* monoclinic Lu2CuB4O10 [P2_1/c]: r2SCAN+U net magnetization 0.06 Bohr magnetons per atom
* rhombohedral BiZnO3 [R3]: DFT-r2SCAN DOS effective mass md* of the conduction band 1.2 m₀, conduction band effective density of states Nc at 300 K 3.3e+19 cm⁻³, energy separation to the next conduction band 3.09 eV, effective mass (holes) 2.5 m₀, m*_DOS,h 7.9 m₀, Nv at 300 K 5.6e+20 cm⁻³
* orthorhombic copper manganese arsenide [Pnma]: DFT-r2SCAN average spin moment per Mn atom including induced moments 4.56 μB
* β-quartz germania: r2SCAN shifted to the HSE06 gap static refractive index n(0) 1.57, optical permittivity ε_opt 2.48, refractive index at a wavelength of 589 nm 1.59, birefringence Δn at long wavelengths 0.006, birefringence at 589 nm 0.007, Abbe value 51; vs experimental value: GeO2 (P42/mnm): electronic permittivity = 4.1 (in the basal plane); GeO2 (hexagonal, P3121): size of the birefringence = 0.04; GeO2 (quartz, P3121): refractive index = 1.735
* rhombohedral Bi2Se2S [R-3m]: r2SCAN+rVV10 bulk elastic modulus 34 GPa
* hexagonal Zr2Co3Al [P6_3/mmc]: DFT-r2SCAN log-log slope of magnetic moment versus volume 5.46, modulus of hydrostatic compression 124 GPa
* La2Zr3Sn4 [P21/c]: DFT-r2SCAN total ms (with SOC) 1.91 μB per formula unit
* monoclinic K2Ca2NpO6 [C2/m]: r2SCAN shifted to the HSE06 gap direct absorption onset at α = 1 μm⁻¹ 5.37 eV, computed absorption onset relative to the band gap 1.03 eV, direct absorption onset at α = 10 μm⁻¹ 5.46 eV, direct optical absorption coefficient α at λ = 589 nm 0.00 per μm, limiting efficiency of a 0.5-micrometre-thick solar cell based on the direct absorption spectrum 0.0 %
* monoclinic Mg4PdBi [C2/c]: DFT-r2SCAN Vzz at the Pd nucleus -11.9 ×10²¹ V/m², η of the EFG at Pd 0.31, absolute value of eQV_zz/h at the palladium nucleus 190 MHz, highest NQR transition frequency for Pd 55.9 MHz, Vzz at the Bi nucleus -25.0 ×10²¹ V/m², η of the EFG at Bi 0.65
* trigonal RbTlZrBr6 [P-31c]: r2SCAN+rVV10 4p orbital population per Rb atom (occupied states) 6.0, centroid of the occupied Rb 4p PDOS (E_VBM = 0) -9.36 eV, 6s orbital population per Tl atom (occupied states) 2.0, centroid of the occupied Tl 6s PDOS (E_VBM = 0) -3.04 eV, 6p orbital population per Tl atom (occupied states) 0.8, 4d orbital population per Zr atom (occupied states) 2.5
* SrCa3Ag4 [Pmm2]: DFT-r2SCAN formation energy -0.29 eV per atom
* Ca2TeBr2 [P-3m1]: r2SCAN + SOC valence-band spin splitting Δv 0.00 meV, linear-in-k valence-band spin-splitting parameter 0.00 eV Å, energy separation of the spin-split conduction bands 0.00 meV, spin-splitting parameter α of the conduction band 0.00 eV Å
* trigonal CaMgSnCl6 [P-31c]: r2SCAN+rVV10 formation energy -2.05 eV per atom
* orthorhombic Cs2NiP2 [Cmcm]: r2SCAN+rVV10 5p orbital population per Cs atom (occupied states) 5.9, centroid of the occupied Cs 5p PDOS (E_VBM = 0) -10.09 eV, 3d orbital population per Ni atom (occupied states) 8.9, centroid of the occupied Ni 3d PDOS (E_VBM = 0) -1.43 eV, 3p orbital population per P atom (occupied states) 4.0, centroid of the occupied P 3p PDOS (E_VBM = 0) -3.10 eV
* ScHf2N2 [Immm]: DFT-r2SCAN average imaginary part of the interband relative permittivity (800–2500 nm) 20
* hexagonal Er3BeCrS7 [P6_3]: DFT-r2SCAN DOS effective mass md* of the conduction band 4.9 m₀, conduction band effective density of states Nc at 300 K 2.7e+20 cm⁻³, separation between the lowest conduction band and the next one of the same spin 0.00 eV, effective mass (holes) 0.93 m₀, m*_DOS,h 1.7 m₀, Nv at 300 K 5.5e+19 cm⁻³